compound, space group, case, method, remark, result, experiment
TlSe-type KInS2, -, -, PET-OMAD-S (machine-learned potential), -, lowest q = 0 optical phonon frequency ν_opt (minus sign if imaginary) 71.67 cm-1, -
CaAg2SiSeS3, "P1, #1", -, PBEsol, -, volume per atom 21.2 Å^3/atom, -
TiHg2Cu3, "P-3m1, #164", -, PBEsol, -, volume per atom 15.0 Å^3/atom, -
CaSc2AlO, "P4/mmm, #123", -, LAK, -, volume per atom 18.8 Å^3/atom, -
Cu7Ge, "Fm-3m, #225", under +0.75% shear between [110] and [001], GFN1-xTB (tight binding), -, strain energy per atom 0.072 meV per atom; tangential stress 0.188 GPa, -
Ba2SrO3, "Immm, #71", -, BEEF-vdW, -, computed minimum direct band gap 2.464 eV, -
Ru2N, "P6_3/mmc, #194", -, r2SCAN+rVV10, -, volume per atom 10.9 Å^3/atom, -
Zr5Pt3, P-4m2, -, HSE06, -, lowest q = 0 optical phonon frequency ν_opt (minus sign if imaginary) 74.89 cm-1, -
CsCl-type CoSi, "Pm-3m, #221", under +6.75% shear between [001] and [110], r²SCAN, -, "near-Fermi-level density of states (DOS, window half-width ≈ 0.2 eV) 0.542 states/eV per atom; average Fermi velocity 2.404 10⁵ m/s; spin polarization P close to the Fermi level -66.99 %; largest local spin magnetic moment μ_spin 0.955 μB; strain energy per atom 15.71 meV per atom; tangential stress 7.072 GPa", -
Bi2Se3, "C2/m, #12", -, LDA, -, volume per atom 27.3 Å^3/atom, Bi2Se3 (R-3m): volume 28.38 Å³/atom (diffraction)
HfW2C2, Immm, -, PBEsol, without LO-TO splitting, highest optical phonon frequency at Γ 691 cm-1, -
Zr3Si3N8, "R-3m, #166", -, GLLB-SC, -, electron effective mass m* 0.58 m0, -